DFT results

formula & space group & system & functional & remark & result & observed \\
\hline
BiBO3 & P6322 & - & r²SCAN+rVV10 & - & atomic volume 13 Å^3/atom & BiBO3 (P21/c): volume = 13.07 Å³/atom (diffraction) \\
Al4 Si1 W2 & C2/m, monoclinic & - & r2SCAN meta-GGA & - & bulk modulus K 172 GPa & - \\
Al3 Co1 O6 & R32, rhombohedral & no spin & r2SCAN meta-GGA & - & bulk modulus K 261 GPa & - \\
F5 Mn1 Mo1 & P1, triclinic & - & r²SCAN+U & - & computed electronic band gap 3.9 eV & - \\
O5 Sn2 V1 & Pc, monoclinic & - & r²SCAN+U+rVV10 & - & D_calc 6.23 g/cc; formation energy with respect to competing phases 16 meV/atom & - \\
Ca1 O5 Ru1 & P1, triclinic & - & r2SCAN meta-GGA & the magnetic order is undecided & maximum local magnetic moment 0.79 Bohr magnetons; magnetic polarization J 0.04 T; energy change from FM to the most stable non-FM ordering -13 meV per magnetic atom & - \\
O1 Zr3 & C2/m, monoclinic & - & r2SCAN meta-GGA & - & D_calc 6.67 g/cc; cohesive energy (E_coh) 6.46 eV atom⁻¹; total density of states (TDOS) at EF 0.412 per eV per atom & - \\
NiAs-type CrSe & P6_3/mmc, hexagonal & double counting: following, bands: pbesol, kelvin: 600 & PBEsol+DMFT at 600 K, paramagnetic & - & band gap of the paramagnetic state from DMFT 0.0 eV; largest persistent on-site moment along one axis in the paramagnetic DMFT solution 3.99 Bohr magnetons; largest unscreened (instantaneous) local moment along one axis within DMFT 4.11 Bohr magnetons & - \\
YFe5O8 & F-43m & - & r2SCAN meta-GGA & - & computed electronic band gap 0.0 eV & - \\
K1 S2 Sb1 & C2/c, monoclinic & - & r²SCAN+rVV10 & - & D_calc 3.26 g/cc; formation energy with respect to competing phases -24 meV/atom; cohesive energy (E_coh) 3.34 eV atom⁻¹ & density = 3.26 g/cm³ (monoclinic, X-ray density) \\
Ga1 O1 & Pnma, orthorhombic & - & r²SCAN+rVV10 & - & formation energy from the elements -1.7 eV atom⁻¹ & - \\
Ta5Re2Os8Al5 & I4/m & (110) surface & r2SCAN meta-GGA & - & work function 4.4 eV & - \\
Ge1 Hg1 Li1 Na1 & Pnma, orthorhombic & - & r2SCAN meta-GGA & - & D_calc 6.00 g/cc; formation energy with respect to competing phases 37 meV/atom; cohesive energy (E_coh) 2.01 eV atom⁻¹; total density of states (TDOS) at EF 0.08 per eV per atom & - \\
rutile VO2 & P42/mnm & - & r2SCAN meta-GGA & - & maximum local magnetic moment 0.89 Bohr magnetons; magnetic polarization J 0.40 T; abs(P(EF)) 100 %; energy change from FM to the most stable non-FM ordering 20 meV per magnetic atom & - \\
NbPTe3Se & P2 & - & r²SCAN+rVV10 & - & D_calc 6.33 g/cc; formation energy with respect to competing phases 78 meV/atom; cohesive energy (E_coh) 3.79 eV atom⁻¹; total density of states (TDOS) at EF 0.25 per eV per atom & - \\
In5 Mg3 Ru2 & P2_1, monoclinic & - & r2SCAN meta-GGA & - & formation energy from the elements -0.1 eV atom⁻¹ & - \\
Au2 O4 Sr3 & P2_1/c, monoclinic & - & r2SCAN meta-GGA & - & formation energy from the elements -2.1 eV atom⁻¹ & - \\
ordered CaTe0.25Se0.75 & R-3m, rhombohedral & - & diffusion Monte Carlo on cohesion (with LDA's fixed nodes, against r²SCAN+rVV10) & - & cohesive energy correction ΔE_coh from diffusion quantum Monte Carlo -0.20 eV atom⁻¹ & - \\
Fe1 Si1 & P2_1/c, monoclinic & (012) facet & r2SCAN meta-GGA & - & surface energy σ 2.0 J m⁻² & - \\
Ti4Ru3Cu3 & Pmma & - & r2SCAN meta-GGA & - & D_calc 8.22 g/cc; formation energy with respect to competing phases 52 meV/atom; cohesive energy (E_coh) 5.42 eV atom⁻¹; total density of states (TDOS) at EF 0.49 per eV per atom & - \\
Ca2 Mg1 S3 & P-3m1, trigonal & (10-12) facet & r2SCAN meta-GGA & - & surface energy σ 0.5 J m⁻² & - \\
Sn1 V3 & Pm-3n, cubic & (111) facet & r2SCAN meta-GGA & - & surface energy σ 2.1 J m⁻² & - \\
ordered BiTe0.5Se2.5 & P-3, trigonal & - & r²SCAN+rVV10 & - & magnetization M 0.0 Bohr magnetons per atom & - \\
Ac1 Ge1 Ni2 & R-3m, rhombohedral & - & r²SCAN+DMFT at 600 K with a fixed double counting, paramagnetic & - & band gap of the paramagnetic state from DMFT 0.0 eV; DMFT mass renormalization 1.20; linear specific-heat coefficient γ (DMFT, per f.u.) 5.5 mJ/(mol K²); largest unscreened (instantaneous) local moment along one axis within DMFT 0.97 Bohr magnetons; largest persistent on-site moment along one axis in the paramagnetic DMFT solution 0.05 Bohr magnetons & - \\